{"compound": "ZnPbSSe", "space_group": "Pmm2, #25", "method": "DFT (PBE)", "a [Å]": 4.139, "unit-cell edge length b [Å]": 5.559, "lattice parameter c [Å]": 4.626, "crystal density [g/cm^3]": 5.984, "mean distance to the closest neighbouring atom [Å]": 2.595}
{"compound": "IrRu₄W", "space_group": "Amm2, #38", "system": "uniaxial [100] strain of -1.2%", "method": "DFT (PBEsol)", "a [Å]": 4.258, "unit-cell edge length b [Å]": 2.734, "lattice parameter c [Å]": 14.17, "crystal density [g/cm^3]": 15.71, "mean distance to the closest neighbouring atom [Å]": 2.641, "shortest W–neighbor distance in the first coordination shell [Å]": 2.633}
{"compound": "NiO₈Cl₂", "system": "2D form", "method": "DFT (PBEsol)", "a [Å]": 4.712, "mean distance to the closest neighbouring atom [Å]": 1.504, "vertical height h between the lowest and highest atoms [Å]": 6.300}
{"compound": "Ru₃LaSi₂", "space_group": "P6/mmm, #191", "expt.": "a = 5.676, c = 3.558 Å (powder XRD at room temperature)", "method": "DFT (PBEsol)", "a [Å]": 5.626, "lattice parameter c [Å]": 3.573, "crystal density [g/cm^3]": 8.449, "mean distance to the closest neighbouring atom [Å]": 2.553, "shortest La–neighbor distance in the first coordination shell [Å]": 3.248, "maximum distance from La to its first-shell neighbors [Å]": 3.573}
{"compound": "Cu2O", "space_group": "Pn-3m", "system": "+3% uniaxial strain along [111]", "expt.": "unstrained Cu2O (Pn-3m): a = 4.263 Å; unstrained Cu2O (cubic, Pn-3m): density 6 g/cm³ (298 K)", "method": "DFT (PBEsol)", "a [Å]": 4.249, "crystal density [g/cm^3]": 6.203, "mean distance to the closest neighbouring atom [Å]": 1.840, "shortest O–neighbor distance in the first coordination shell [Å]": 1.840, "maximum distance from O to its first-shell neighbors [Å]": 1.843, "mean lateral strain ε_lat [%]": -1.523}
{"compound": "LiNiGe2O6", "space_group": "C222", "method": "PBE+U", "a [Å]": 5.568, "unit-cell edge length b [Å]": 9.653, "lattice parameter c [Å]": 5.798}
{"compound": "NbTa₅N₆", "space_group": "P6̄, #174", "system": "uniaxial [112̄0] strain of +1.2%", "method": "DFT (PBEsol)", "a [Å]": 5.185, "lattice parameter c [Å]": 5.784, "crystal density [g/cm^3]": 13.23, "mean distance to the closest neighbouring atom [Å]": 2.079, "shortest N–neighbor distance in the first coordination shell [Å]": 2.038, "maximum distance from N to its first-shell neighbors [Å]": 2.172}
{"compound": "thortveitite-type In₂Ge₂O₇", "space_group": "C2/m, #12", "system": "P = 5 GPa", "expt.": "In2Ge2O7 (C2/m): a = 6.647, b = 8.773, c = 4.918 Å (300 K, X-ray diffraction, on the paper's own axes)", "method": "DFT (PBE)", "a [Å]": 6.704, "unit-cell edge length b [Å]": 8.807, "lattice parameter c [Å]": 4.951, "crystal density [g/cm^3]": 5.653, "mean distance to the closest neighbouring atom [Å]": 1.823, "shortest In–neighbor distance in the first coordination shell [Å]": 2.125}
{"compound": "Cr₄InAgSe₈", "space_group": "F4̄3m, #216", "system": "-0.75% (111) biaxial strain", "method": "DFT (PBEsol)", "a [Å]": 10.61, "crystal density [g/cm^3]": 5.906, "mean distance to the closest neighbouring atom [Å]": 2.505, "shortest Ag–neighbor distance in the first coordination shell [Å]": 2.548, "maximum distance from Ag to its first-shell neighbors [Å]": 2.549, "lattice strain perpendicular to the (111) planes [%]": 0.700}
{"compound": "α-MnSO₄", "system": "spin-restricted", "expt.": "MnSO4 (Cmcm): a = 5.267, b = 8.046, c = 6.848 Å (diffraction, on the paper's own axes)", "method": "r2SCAN meta-GGA", "remark": "doubtful", "a [Å]": 5.298, "unit-cell edge length b [Å]": 8.054}
{"compound": "MoZrN₂", "space_group": "P3m1, #156", "method": "r2SCAN meta-GGA", "a [Å]": 2.986, "lattice parameter c [Å]": 17.33, "crystal density [g/cm^3]": 8.013, "mean distance to the closest neighbouring atom [Å]": 2.231, "shortest Mo–neighbor distance in the first coordination shell [Å]": 2.199, "maximum distance from Mo to its first-shell neighbors [Å]": 2.209}
{"compound": "Hg₂PBr", "space_group": "R3m, #160", "system": "-1.5% (0001) biaxial strain", "method": "PBE+D3(BJ)", "a [Å]": 4.264, "lattice parameter c [Å]": 22.19, "crystal density [g/cm^3]": 7.299, "mean distance to the closest neighbouring atom [Å]": 2.565, "shortest P–neighbor distance in the first coordination shell [Å]": 2.440, "maximum distance from P to its first-shell neighbors [Å]": 2.472}
{"compound": "LaSb5O12", "space_group": "R-3m", "system": "-2.4% biaxial strain in the (0001) plane", "expt.": "unstrained LaSb5O12 (R-3m): a = 7.271, c = 16.467 Å (293 K, diffraction)", "method": "DFT (PBEsol)", "a [Å]": 7.145, "lattice parameter c [Å]": 16.79, "crystal density [g/cm^3]": 6.309, "mean distance to the closest neighbouring atom [Å]": 2.011, "shortest O–neighbor distance in the first coordination shell [Å]": 1.967, "maximum distance from O to its first-shell neighbors [Å]": 2.002}
{"compound": "Ge3N4", "space_group": "P31c", "system": "+3% biaxial strain in the (11-20) plane", "expt.": "unstrained Ge3N4 (α, P31c): a = 8.196, c = 5.93 Å, density 5.25 g/cm³", "method": "DFT (PBEsol)", "a [Å]": 8.373, "lattice parameter c [Å]": 6.130, "crystal density [g/cm^3]": 5.021, "mean distance to the closest neighbouring atom [Å]": 1.853, "shortest N–neighbor distance in the first coordination shell [Å]": 1.842, "maximum distance from N to its first-shell neighbors [Å]": 1.883}
{"compound": "Zr₂SnBaO₆", "space_group": "Pmm2, #25", "system": "-1% (001) biaxial strain", "method": "r2SCAN meta-GGA", "a [Å]": 4.130, "unit-cell edge length b [Å]": 8.273, "lattice parameter c [Å]": 4.286, "crystal density [g/cm^3]": 6.061, "mean distance to the closest neighbouring atom [Å]": 2.142, "shortest O–neighbor distance in the first coordination shell [Å]": 1.976}
{"compound": "Na₆O₂ClI", "space_group": "P4/mmm, #123", "method": "DFT (PBE)", "a [Å]": 4.640, "lattice parameter c [Å]": 9.282, "crystal density [g/cm^3]": 2.761, "mean distance to the closest neighbouring atom [Å]": 2.494}